Computed values

- MoCo [Pmma, orthorhombic]: HSE06 V/N 12.4 Å³/atom
- Al2In2PAsSb2 [Fmm2], +2% uniaxial strain along [100]: PET-OMat-S (machine-learned potential) V/N 29.1 Å³/atom
- sodium sulfide (Na2S) [P42/mnm, tetragonal]: GGA-PBEsol V/N 27.0 Å³/atom; vs experiment: Na2S (Fm-3m): volume = 23.39 Å³/atom (diffraction)
- LiYAuIn [F-43m, cubic]: GGA-PBEsol V/N 19.3 Å³/atom
- InGaAl2P2Sb2 [P2]: SCAN+rVV10 V/N 25.5 Å³/atom
- NaRbKAs [F-43m, cubic]: HSE06 V/N 33.9 Å³/atom
- Hf3Al2B4 [R32, rhombohedral], -0.8% [1-100] uniaxial strain: GGA-PBEsol V/N 12.2 Å³/atom
- gallium arsenide (GaAs): AFQMC V/N 22.6 Å³/atom; vs experiment: volume = 22.59 Å³/atom (diffraction)